IrCo$_3$ (space group Cmmm, #65); TPSS; net moment 1.35 μB per atom
AlN; r2SCAN+rVV10; lowest optical phonon at the zone centre (negative if imaginary) 249.6 cm⁻¹
Al$_2$PAs (space group Cm, #8); DFT-PBEsol; energy of formation -0.50 eV per atom
vacancy-ordered double perovskite Cs$_2$HfCl$_6$, (110) in-plane biaxial strain of +3%; DFT-PBEsol; density 3.791 g/cm³; mean distance to the nearest neighbour 2.699 Å; shortest distance from Hf to its first shell of neighbours 2.439 Å; longest distance from Hf to its first shell of neighbours 2.446 Å; strain normal to the (110) plane -1.644 % [measured: unstrained Cs2HfCl6 (Fm-3m): density 3.9 g/cm³ (single crystal)]
W$_2$S$_3$Te (space group P3m1, #156), under uniaxial strain of +1% in the [1$\bar{1}$00] direction, other dimensions fixed; PBE0@PBE; computed smallest direct gap 2.217 eV
stishovite (SiO$_2$); PET-OMat-S (machine-learned potential); volume 8.0 Å³ per atom [measured: volume 7.75 Å³/atom (diffraction)]
Hf$_2$SnO$_6$ (space group P$\bar{3}$m1, #164); GW (G₀W₀@PBEsol); computed smallest direct gap 4.507 eV
Ti$_3$CN$_2$ (space group P$\bar{3}$m1, #164), (0001) in-plane biaxial strain of +1.5%; DFT (LDA); density of states within about 0.2 eV of the Fermi level 0.382 states/eV per atom; energy relative to the unstrained cell 7.706 meV/atom; mean in-plane stress, positive in tension 8.983 GPa
YAl$_2$Si$_2$ (space group P$\bar{3}$m1, #164); PW91; computed band gap 0.00 eV [measured: band gap 0 eV (CaAl2Si2 type, a metal, no gap)]
ScAlN$_2$ (space group I4$_1$/amd, #141); DFT (LDA); energy of formation -1.92 eV per atom
Mg$_2$GeSiO$_6$ (space group R3, #146), (0001) in-plane biaxial strain of -1.2%; HSE06@PBE; computed band gap 6.82 eV
Sr2BiTaO6 (space group Pmm2), at 6 GPa; DFT-r2SCAN (remark: doubtful); hole mass (harmonic mean over directions) 1.190 m_e